Simulation summary

PET-OMat-S (machine-learned potential) predicts that Ge$_\text{Se}^{0}$ (next to 3 Ge and 3 Se) in rhombohedral GeSb$_{2}$Se$_{4}$ (No. 166) (28-atom supercell, referenced to the pure elements) has a formation enthalpy of 0.09 eV. LAK gives rhombohedral RbKSn$_{8}$P$_{6}$O$_{24}$ (No. 146) a direction-averaged hole mass m$_{h}$ (harmonic mean) of 2.089 m_e and an excess enthalpy over a mechanical mixture of R3c KSn$_{4}$P$_{3}$O$_{12}$ and R3c RbSn$_{4}$P$_{3}$O$_{12}$ of -0.041 meV atom⁻¹. HSE06@PBE gives monoclinic Mg$_{3}$HgS$_{3}$Se (No. 6) a calculated largest eigenvalue gap in the neighborhood of the Fermi level of 2.278 eV and a calculated ε(lowest unoccupied) − ε(highest occupied) of 2.278 eV. PBE0 predicts that Bi4Se3S3 (P2/m) has a calculated bandgap energy of 1.47 eV. DFT (PBEsol) gives a (1 1 0)-oriented surface of monoclinic Ru$_{2}$Cu$_{3}$Al$_{5}$ (No. 12) (film thickness 11.9 Å) a N(E) within ~0.2 eV of E$_{F}$ of 0.393 states/eV per atom. PBE+D3(BJ) gives trigonal PtAs$_{2}$ (No. 164) a N(E) within ~0.4 eV of E$_{F}$ of 0.430 states/eV per atom. DFT (PBEsol) predicts that the (11-20) surface of Cs2TiCl3Br3 (R3m) (11.1 Å film) has a mean nearest-neighbour distance of 2.660 Å, a slab thickness between the outermost nuclei of 10.92 Å and a shortest nearest-neighbor distance of 2.287 Å. PBE+D3 gives Te substituting for Cl (12-fold site) in orthorhombic BaCl2 (Pnma) (12.5% Te) a calculated largest eigenvalue gap in the neighborhood of the Fermi level of 2.872 eV and a calculated ε(lowest unoccupied) − ε(highest occupied) of 0.000 eV. DFT (PBE) gives a (0 0 1)-oriented surface of rock salt ScN (film thickness 9.0 Å) an electron affinity χ of 3.44 eV. MACE-MPA-0+D3(BJ) (machine-learned potential) gives a two-dimensional structure of orthorhombic WMoSe$_{4}$ (No. 51) (4-layer) an energy of cleavage of 0.52 J/m2. SevenNet-l3i5 (machine-learned potential) predicts that wurtzite HgTe (No. 186) has an atomic volume of 37.0 A^3/atom. Experiment gives HgTe (F-43m) a volume of 33.85 Å³/atom (diffraction). DFT (PBE) gives tetragonal BaSi$_{2}$ (No. 141) an atomic volume of 25.9 A^3/atom. Experiment gives BaSi2 (P-3m1) a volume of 25.20 Å³/atom (diffraction). PET-OMat-S (machine-learned potential) gives monoclinic YSc$_{3}$AlN$_{5}$ (No. 8) a Voigt–Reuss–Hill shear modulus of 117.8 GPa, a VRH Young's modulus of 288.6 GPa, a highest zone-center phonon frequency of the computed cell of 626.3 cm⁻¹ and an excess enthalpy over a mechanical mixture of C2/m YSc$_{4}$N$_{5}$ and C2/m YAl$_{4}$N$_{5}$ of 47.70 meV atom⁻¹. r2SCAN meta-GGA gives Va$_\text{Ge}^{0}$ in hexagonal ScAuGe (No. 186) (36-atom supercell, referenced to the pure elements) (remark: doubtful: it includes the strain energy of another functional's geometry) a formation enthalpy of 2.29 eV. PBE+D3(BJ) gives a two-dimensional structure of monoclinic Bi$_{2}$Sb$_{4}$Se$_{3}$Te$_{6}$ (No. 12) (1-layer-thick film) an energy of cleavage of 0.43 J/m2. DFT (PBE) predicts that a (0 0 1)-oriented surface of chlorargyrite (AgCl) (film thickness 11.2 Å) has an electron affinity χ of 4.50 eV. Experiment gives AgCl (Fm-3m) an electron affinity of 3 eV. DFT (PBE) gives a (0 0 1)-oriented surface of cubic PdSe$_{2}$ (film thickness 9.4 Å) a N(E) within ~0.2 eV of E$_{F}$ of 0.414 states/eV per atom. DFT (PBE) predicts that a (001) film of CrO2 (about 7 Å thick) has an electron affinity χ of 6.44 eV. optB88-vdW predicts that Mg$_\text{Ti}$ (site 1 of 2) in monoclinic HfTiSi$_{3}$Ge (No. 8) (1 out of 4) has a N(E) within ~0.4 eV of E$_{F}$ of 0.254 states/eV per atom. GFN1-xTB (tight binding) predicts that Va$_\text{Nb}^{0}$ in trigonal NbWSSe$_{3}$ (No. 156) (24-atom supercell) (remark: doubtful: it relaxed to a cell whose proportions differ from the given one's by over 8%) has a N(E) within ~0.4 eV of E$_{F}$ of 0.514 states/eV per atom. r2SCAN meta-GGA gives a neutral O vacancy (1-fold site) in MoPO5 (P4/n) (28-atom cell, from the pure elements) a formation enthalpy of 4.24 eV. PBE+D4 gives a neutral N vacancy (next to 1 Al) in InAlN2 (R3m) (28-atom cell, from the pure elements) (remark: doubtful: it includes the strain energy of another functional's geometry) a formation enthalpy of 1.94 eV. DFT (PBE) gives a (0 0 1)-oriented surface of monoclinic GaAlO$_{3}$ (film thickness 5.6 Å) an electron affinity χ of 4.54 eV. DFT (PBEsol) predicts that monoclinic SnSi$_{3}$O$_{8}$ (No. 3) has a polycrystalline shear wave velocity of 5.376 km s⁻¹ and a θ$_{D}$ from elastic constants of 864.9 K.